NaLi2Se3S6 (space group Imm2)
functional: PBEsol
formation enthalpy: -0.43 eV atom⁻¹

Ag2ZrSeTe2 (space group Cmc21)
functional: HSE06
formation enthalpy: -0.65 eV atom⁻¹

α-lithium aluminium oxide
functional: TM
remark: doubtful: it includes the strain energy of another functional's geometry
formation enthalpy: -2.84 eV atom⁻¹
experiment: LiAlO2 (P41212): formation enthalpy = -1190 kJ/mol (298 K, Kubaschewski's thermochemical tables)

HfPt2S5Se (space group P3m1)
functional: HSE06+D3(BJ)
formation enthalpy: -0.95 eV atom⁻¹